Simulation summary

| Crystal | Symmetry | Case | experiment | Theory | Formation energy per atom [eV atom⁻¹] |
|---|---|---|---|---|---|
| orthorhombic CuRhTiO₄ | Imma | - | - | r²SCAN | -1.82 |
| Mg2AlSi2N5 | Cc | no spin | - | r²SCAN | -1.40 |
| rhombohedral U₅C₃S₂ | R3̄m | - | - | r²SCAN | -0.86 |
| monoclinic FrPb₂FeO₆ | Pm | - | - | r2SCAN+U | -1.29 |
| tetragonal EuNbO₄ | - | - | - | r²SCAN | -3.15 |
| orthorhombic Lu₂Ir₃B₆ | Cmmm | - | - | r²SCAN | -0.70 |
| wurtzite CdTe | - | - | CdTe (zincblende, F-43m): formation enthalpy = -22.1 kcal/mol | r2SCAN+rVV10 | -0.51 |
| orthorhombic TaO(AsO₄) | Cmc2₁ | - | - | r²SCAN | -2.23 |
| hexagonal YZr₃S₆ | P6₃22 | - | - | PBE | -1.72 |
| monoclinic PbInHfF₇ | Cm | - | - | HSE06 | -3.02 |
| Li2ThTeO6 | P42/m | - | - | r²SCAN | -2.38 |
| hexagonal Hf₆Ta₂Ni₂Al₉ | P6̄m2 | - | - | r²SCAN | -0.48 |
| MgIn2Se4 | R-3m | - | - | r2SCAN+rVV10 | -0.91 |
| rhombohedral BaCd₂(PO₄)₂ | R3̄ | - | - | r²SCAN | -2.40 |
| tetragonal CsTl₄F₅ | P4/n | - | - | r²SCAN | -2.05 |
| orthorhombic MgNiRuB₂ | F222 | - | - | PBE | -0.17 |
| α-La₂S₃ | - | - | formation enthalpy = -1184 kJ/mol | PBE | -2.21 |
| tetragonal RbK₅S₃ | I4̄m2 | - | - | r2SCAN+rVV10 | -1.26 |
| BaCaPb | F-43m | - | - | HSE06 | -0.60 |
| rhombohedral La₂Fe₅Ge₂ | R3̄m | - | - | r²SCAN | -0.08 |
| monoclinic CuMg₂Mn₃O₈ | C2/m | - | - | r²SCAN | -2.11 |
| monoclinic MnRe₂O₈ | Cm | - | - | r2SCAN+U | -1.89 |
| cuprite (Cu₂O) | - | - | formation enthalpy = -168.6 kJ/mol (cuprite, 298 K) | r²SCAN | -0.49 |
| RaBa3Ta2O9 | P-3m1 | - | - | HSE06 | -2.98 |
| orthorhombic Ba₃Pb₂O₇ | Cmcm | - | - | r²SCAN | -2.09 |
| CsAgF4 | C2/m | - | - | r²SCAN | -1.89 |
| orthorhombic MgHg₂Se₃ | Imm2 | - | - | r2SCAN+rVV10 | -0.62 |
| GaHfTaO6 | Cc | - | - | PBE | -2.73 |
| monoclinic MgNiS₄ | P2₁/c | - | - | r²SCAN | -0.75 |
| Cu5Be2I9 | P1 | - | - | r2SCAN+rVV10 | -0.34 |
| tetragonal U₃BC₃ | P4/nmm | - | - | PBE | -0.26 |
| tetragonal Cd₂GeS₄ | I4̄ | - | - | HSEsol | -0.59 |